Computed values

zinc metaphosphate (C2/c, no. 15), (001) slab, 9.5 Å thick layer / RPBE / conduction band minimum below the vacuum level 4.43 eV
ordered In₀.₅Al₀.₅N (R3m, no. 160), (112̄0) slab, 10.0 Å thick layer / DFT-LDA / conduction band minimum below the vacuum level 4.71 eV
Sb₂SeTe₂ (Cm, no. 8), (010) slab, 4.2 Å thick layer / RPBE+D3 / conduction band minimum below the vacuum level 3.08 eV
lead(II) telluride (P6₃/mmc, no. 194), (010) slab, 11.6 Å thick layer / HSE06 hybrid DFT / conduction band minimum below the vacuum level 4.19 eV [lab value: PbTe (Fm-3m): electron affinity = 4.6 eV (photoemission)]
WSTe (Cm, no. 8), free-standing 2D crystal, number of layers: 2 / DFT-LDA (remark: doubtful) / conduction band minimum below the vacuum level 4.54 eV
ruthenium ditelluride, (010)-oriented film, roughly 13 Å in thickness, outermost Te sites occupied by S / rev-vdW-DF2 / conduction band minimum below the vacuum level 5.03 eV
AgLiCl2 (R-3m), (10-10) surface, 4.3 Å film / DFT (PBEsol) / conduction band minimum below the vacuum level 3.79 eV
InGaO₃ (R3̄, no. 148), (0001) slab, 19.1 Å thick layer / DFT (PBE) / conduction band minimum below the vacuum level 4.67 eV
BiSb₃Se₂Te₄ (Pm, no. 6), free-standing 2D crystal, 1 ML / rev-vdW-DF2 (remark: doubtful) / conduction band minimum below the vacuum level 3.32 eV
zincblende Si₀.₅Ge₀.₅, (110) slab, 3.9 Å thick hydrogen-passivated film / optB88-vdW / conduction band minimum below the vacuum level 2.87 eV
Ga₂Al₃P₃As₂ (Cm, no. 8), (010) slab, 7.8 Å thick layer / DFT (PBE) / conduction band minimum below the vacuum level 4.24 eV
potassium aluminum tetrafluoride (I4̄m2, no. 119), (100) slab, 11.0 Å thick layer / PW91 / conduction band minimum below the vacuum level 2.67 eV
GeBi₂Te₄ (R3m, no. 160), free-standing 2D crystal, 1 ML / HSE06 hybrid DFT (remark: doubtful) / conduction band minimum below the vacuum level 4.84 eV
ordered Sb₂Se₁.₅Te₁.₅ (Cm, no. 8), free-standing 2D crystal, 1 ML / HSE06@PBE (remark: doubtful) / conduction band minimum below the vacuum level 4.35 eV
InSbSTe₂ (R3m, no. 160), free-standing 2D crystal, 1 ML / PBEsol+D3(BJ) (remark: doubtful) / conduction band minimum below the vacuum level 5.20 eV
LiBeAs (P4/nmm, no. 129), (001) slab, 12.1 Å thick layer / vdW-DF-C09 / conduction band minimum below the vacuum level 1.86 eV
ordered InAs₀.₈Sb₀.₂ (I4̄m2, no. 119), (100) slab, 4.4 Å thick layer / DFT (PBEsol) / conduction band minimum below the vacuum level 3.74 eV
In2SeS (R3m), sheet, 1 layer / HSE06@PBE (remark: doubtful) / conduction band minimum below the vacuum level 4.30 eV
ordered W₀.₅Mo₀.₅S₂ (C2/m, no. 12), free-standing 2D crystal, 1 ML / HSE06 hybrid DFT / conduction band minimum below the vacuum level 3.84 eV
MgZnO2 (R-3m), (10-10) surface, 3.5 Å film / PBE+D3(BJ) / conduction band minimum below the vacuum level 3.59 eV
ordered WS₁.₅Se₀.₅ (Pm, no. 6), free-standing 2D crystal, 1 ML / vdW-DF (remark: doubtful) / conduction band minimum below the vacuum level 4.43 eV
Mg2CdHg2S2Te3 (Cm), (010) surface, 4.4 Å film / HSE06 hybrid DFT / conduction band minimum below the vacuum level 3.25 eV
SnSi2 (Imma), (100) surface, 4.0 Å film, hydrogen-capped / r2SCAN meta-GGA / conduction band minimum below the vacuum level 3.38 eV
antifluorite potassium sulphide, (111) slab, 17.2 Å thick layer / HSEsol / conduction band minimum below the vacuum level 0.99 eV